CHGNet 0.3.0 (machine-learned potential) predicts that monoclinic ZrTi2O6 (zirconium titanium oxide) [Cm, monoclinic] (at 10 GPa) has a volume of 11.3 Å³ per atom. r2SCAN meta-GGA predicts that tetragonal PbZn4SeTe4 [I4/mmm, tetragonal] has a volume of 24.8 Å³ per atom. optB88-vdW gives tetragonal scheelite bismuth vanadate ((110) plane strained biaxially by +1.5%) a volume of 13.5 Å³ per atom. Experiment gives unstrained BiVO4 (Pbcn) a volume of 13.51 Å³/atom (diffraction). r2SCAN meta-GGA predicts that tetragonal SnGeN2 [I-42d, tetragonal] has a volume of 14.4 Å³ per atom. HSE06+D3(BJ) predicts that trigonal Cd2SCl2 [P-3m1, trigonal] has a volume of 22.3 Å³ per atom. DFT (PBEsol) gives tetragonal CdZnSn2Bi4 intermetallic [I-4, tetragonal] (at 4.5 GPa) a volume of 32.6 Å³ per atom. AM05 gives orthorhombic Pt3Pd intermetallic [Cmmm, orthorhombic] a volume of 14.7 Å³ per atom. optB86b-vdW gives trigonal Sn2ZrS3Te3 [P3m1, trigonal] a volume of 27.0 Å³ per atom. DFT-LDA predicts that half-Heusler ZrRuTe (under uniaxial strain of +2.4% in the [111] direction) has a volume of 20.2 Å³ per atom. r2SCAN meta-GGA gives orthorhombic Sc3InY2N6 (scandium indium yttrium nitride) [Pmmm, orthorhombic] a volume of 12.8 Å³ per atom. r2SCAN meta-GGA predicts that tetragonal Sr2SeH2 [I4/mmm, tetragonal] has a volume of 20.3 Å³ per atom. SCAN predicts that AlB2-type tantalum diboride ((10-10) plane strained biaxially by +1.2%) has a volume of 9.2 Å³ per atom. When unstrained TaB2 (P6/mmm) is measured, the volume is 8.93 Å³/atom (diffraction). DFT (PBEsol) predicts that tetragonal Ag2CdGeS4 [I-42m, tetragonal] (under uniaxial strain of -1% in the [100] direction) has a volume of 22.3 Å³ per atom. DFT (PBEsol) gives monoclinic Bi2ScO4F [C2/m, monoclinic] a volume of 13.4 Å³ per atom. r2SCAN meta-GGA gives InGa2BSb3P [Cm] (-1% biaxial strain in the (010) plane) a volume of 25.0 Å³ per atom. DFT (PBEsol) gives monoclinic Zr5Te (zirconium telluride) [C2/m, monoclinic] a volume of 21.9 Å³ per atom. HSE06 hybrid DFT gives Nb2WAl3 [R-3m] a volume of 16.1 Å³ per atom. rSCAN predicts that cubic cobalt mononitride [F-43m, cubic] (at 9 GPa) has a volume of 9.1 Å³ per atom. WC predicts that cubic cadmium oxide [F-43m, cubic] (at 3 GPa) has a volume of 15.7 Å³ per atom. When CdO (Fm-3m) at ambient pressure is measured, the volume is 12.94 Å³/atom (diffraction). GAM predicts that hexagonal ScCo3B2 (scandium cobalt boride) [P6/mmm, hexagonal] has a volume of 10.0 Å³ per atom. As measured, ScCo3B2 (P6/mmm) has a volume of 10.27 Å³/atom (diffraction). PET-OMat-S+D3(BJ) (machine-learned potential) predicts that trigonal TePBr [P3m1, trigonal] has a volume of 26.6 Å³ per atom. MACE-MPA-0 (machine-learned potential) predicts that orthorhombic BaCaI4 (barium calcium iodide) [Cmmm, orthorhombic] has a volume of 50.8 Å³ per atom. DFT (PBEsol) gives rhombohedral HgZnSSe [R3m, rhombohedral] ((0001) plane strained biaxially by -1%) a volume of 23.5 Å³ per atom. optB86b-vdW predicts that Ca2PdNiZn [Imm2] (at 20 GPa) has a volume of 16.4 Å³ per atom.